{"formula": "Yb3TaO6", "sg": "C2/m", "xc": "HSE06", "computed least direct gap [eV]": 0.96}
{"formula": "BiNbO4", "sg": "Cmc21", "xc": "HSE06", "computed least direct gap [eV]": 3.92, "computed band gap with spin-orbit coupling [eV]": 3.44, "computed least direct gap with spin-orbit coupling [eV]": 3.90, "experimental value": "BiNbO4 (P-1): band gap 3.36 eV (powder, diffuse reflectance); BiNbO4 (phase not stated): band gap 2.6 eV"}
{"formula": "Bi3SbO7", "sg": "P-1", "xc": "HSE06", "computed least direct gap [eV]": 3.61, "computed band gap with spin-orbit coupling [eV]": 3.27, "computed least direct gap with spin-orbit coupling [eV]": 3.35, "experimental value": "band gap 2.71 eV (powder, UV-vis diffuse reflectance)"}
{"formula": "FrRbAu4P2", "sg": "I-4m2", "xc": "HSE06", "computed least direct gap [eV]": 1.58, "computed band gap with spin-orbit coupling [eV]": 1.42, "computed least direct gap with spin-orbit coupling [eV]": 1.42}
{"formula": "CsAuSe2", "sg": "Cmcm", "xc": "HSE06", "computed least direct gap [eV]": 1.93, "computed band gap with spin-orbit coupling [eV]": 1.72, "computed least direct gap with spin-orbit coupling [eV]": 1.93}
{"formula": "CdPaBr6", "sg": "C2/m", "xc": "HSE06", "computed least direct gap [eV]": 2.79}
{"formula": "barium metasilicate", "sg": "P-1", "xc": "r²SCAN", "computed least direct gap [eV]": 4.93}
{"formula": "Cs2UCl5F", "sg": "Cm", "xc": "HSE06", "computed least direct gap [eV]": 3.44}
{"formula": "C7H15BF3N3O3S", "sg": "P-1", "xc": "HSE06", "computed least direct gap [eV]": 6.16, "computed band gap with spin-orbit coupling [eV]": 6.15}
{"formula": "KAgMnBr4", "sg": "P21/m", "xc": "HSE06", "computed least direct gap [eV]": 3.88}
{"formula": "RbBaAlF6", "sg": "P-31c", "xc": "HSE06", "computed least direct gap [eV]": 8.30, "computed band gap with spin-orbit coupling [eV]": 8.31}
{"formula": "PbAl2Cl8", "sg": "C2/c", "xc": "HSE06", "computed least direct gap [eV]": 5.33, "computed band gap with spin-orbit coupling [eV]": 4.48, "computed least direct gap with spin-orbit coupling [eV]": 4.51}
{"formula": "triclinic cupric tungstate", "sg": "P-1", "xc": "HSE06", "computed least direct gap [eV]": 3.59, "computed band gap with spin-orbit coupling [eV]": 3.50, "experimental value": "band gap 2.3 eV"}
{"formula": "CsReBr4", "sg": "Pbca", "xc": "r²SCAN+rVV10", "computed least direct gap [eV]": 1.54, "computed band gap with spin-orbit coupling [eV]": 1.43}
{"formula": "pentaboron nonahydride", "sg": "I4mm", "xc": "HSE06", "computed least direct gap [eV]": 6.99, "computed band gap with spin-orbit coupling [eV]": 6.70}
{"formula": "NaCu3V4O12", "sg": "Im-3", "xc": "HSE06", "computed least direct gap [eV]": 1.25}
{"formula": "SrNi2F8", "sg": "C2", "xc": "HSE06", "computed least direct gap [eV]": 2.93}
{"formula": "C13H18N2O", "sg": "P21", "xc": "HSE06", "computed least direct gap [eV]": 4.87, "computed band gap with spin-orbit coupling [eV]": 4.87}
{"formula": "HfI2Br2", "sg": "P2/c", "xc": "HSE06", "computed least direct gap [eV]": 3.35, "computed band gap with spin-orbit coupling [eV]": 2.99, "computed least direct gap with spin-orbit coupling [eV]": 3.16}
{"formula": "K2Ag2TiTe4", "sg": "C222", "xc": "HSE06", "computed least direct gap [eV]": 1.61, "computed band gap with spin-orbit coupling [eV]": 1.38, "computed least direct gap with spin-orbit coupling [eV]": 1.60}
{"formula": "Ra2ReF8", "sg": "C2/m", "xc": "HSE06", "computed least direct gap [eV]": 5.11}
{"formula": "SrCa6O(PO4)4", "sg": "R-3m", "xc": "HSE06", "computed least direct gap [eV]": 5.95, "computed band gap with spin-orbit coupling [eV]": 5.95}
{"formula": "Fr3LaSb2O6", "sg": "P-3m1", "xc": "HSE06", "computed least direct gap [eV]": 4.06, "computed band gap with spin-orbit coupling [eV]": 3.98, "computed least direct gap with spin-orbit coupling [eV]": 4.01}
{"formula": "K6O3Cl", "sg": "P21/m", "xc": "HSE06", "computed least direct gap [eV]": 0.18}
{"formula": "Cs3BiO4", "sg": "Imm2", "xc": "HSE06", "computed least direct gap [eV]": 3.64, "computed band gap with spin-orbit coupling [eV]": 3.63, "computed least direct gap with spin-orbit coupling [eV]": 3.63}
{"formula": "In4SeS3", "sg": "Pmn21", "xc": "HSE06", "computed least direct gap [eV]": 1.68, "computed band gap with spin-orbit coupling [eV]": 1.49}
{"formula": "Cs2GaAlSe4", "sg": "C2", "xc": "r²SCAN+rVV10", "computed least direct gap [eV]": 3.12}
{"formula": "Na2In3GaBr6", "sg": "C2/m", "xc": "HSE06", "computed least direct gap [eV]": 2.20, "computed band gap with spin-orbit coupling [eV]": 2.11}
{"formula": "CaCo3V4O12", "sg": "P1", "xc": "HSE06", "computed least direct gap [eV]": 2.35}
{"formula": "SrLaAuO3", "sg": "Cmcm", "xc": "r²SCAN", "computed least direct gap [eV]": 2.66, "computed band gap with spin-orbit coupling [eV]": 2.40}
{"formula": "gallium sesquioxide", "sg": "Cmc21", "xc": "HSE06", "computed least direct gap [eV]": 4.35, "computed band gap with spin-orbit coupling [eV]": 4.35, "experimental value": "Ga2O3 (β, C2/m): smallest direct gap 4.9 eV (ARPES), band gap 4.7 eV"}
{"formula": "BaAlNpO6", "sg": "P312", "xc": "HSE06", "computed least direct gap [eV]": 2.95, "computed band gap with spin-orbit coupling [eV]": 2.59, "computed least direct gap with spin-orbit coupling [eV]": 2.64}